Computed values

At the SOGGA11 level, orthorhombic Ta4W4CuRu (Cmmm) shows a cell volume per atom of 16.6 A^3/atom.
According to non-SCC DFTB (tight binding), coesite (silicon dioxide) (-1.2% biaxial strain in the (100) plane) has a cell volume per atom of 10.8 A^3/atom. When unstrained SiO2 (C2/c) is measured, the volume is 11.45 Å³/atom (diffraction).
At the HISS level, cubic HfAg3S4 (P-43m) shows a cell volume per atom of 29.4 A^3/atom.
At the MS0 level, tetragonal Pt2Al (I4/mmm) shows a cell volume per atom of 14.2 A^3/atom.
At the DFT (PBEsol) level, rhombohedral PdAu2Zn2 (R-3m) (at 1.5 GPa) shows a cell volume per atom of 15.0 A^3/atom.
According to hybrid DFT (HSE06), orthorhombic Zr3B4 (Immm) has a cell volume per atom of 12.0 A^3/atom.
At the SG4 level, tetragonal B2AsN (P-4m2) (+0.5% biaxial strain in the (001) plane) shows a cell volume per atom of 9.4 A^3/atom.
According to hybrid DFT (HSE06), Cu2ZnSnS4 (I-42m) (+0.75% uniaxial strain along [100]) has a cell volume per atom of 20.2 A^3/atom. Experimentally, unstrained Cu2ZnSnS4 (I-4) has a volume of 20.02 Å³/atom (293 K, diffraction).
According to hybrid DFT (HSE06), orthorhombic Ba2CuNiGe6 (Amm2) has a cell volume per atom of 20.7 A^3/atom.
At the hybrid DFT (HSE06) level, cubic ordered PtSi0.75Ge1.25 (P-43m) shows a cell volume per atom of 17.2 A^3/atom.
According to PET-MAD-S 1.6 (machine-learned potential), monoclinic ordered Mg0.25Zn0.25Cd0.5Te (Cm) (+1.5% biaxial strain in the (010) plane) has a cell volume per atom of 33.6 A^3/atom.
According to DFT (PBEsol), rhombohedral LaFeAl4Ge2 (R-3m) has a cell volume per atom of 19.2 A^3/atom.
According to HISS, Zr3V2Zn (P4/mmm) (remark: not the ground state; doubtful: the run may have ended in a false, metastable or unconverged electronic or spin state) has a cell volume per atom of 18.7 A^3/atom.
According to DFT (r2SCAN), rhombohedral Ca2CoPt3 (R-3m) (remark: not the ground state) has a cell volume per atom of 18.0 A^3/atom.
According to MS-PBEl, ScPdGe (P-62m) has a cell volume per atom of 17.1 A^3/atom.
According to DFT (r2SCAN), tetragonal Mg5ZnO6 (P4/mmm) (+1% biaxial strain in the (001) plane) has a cell volume per atom of 9.5 A^3/atom.